Computed values

| Crystal | Symmetry | System | Theory | Average volume per atom [Å³/atom] | measured |
|---|---|---|---|---|---|
| RuB2 | Pmmn | -1% biaxial strain in the (100) plane | HSE06 | 9 | unstrained RuB2 (Pmmn): volume 8.97 Å³/atom (diffraction) |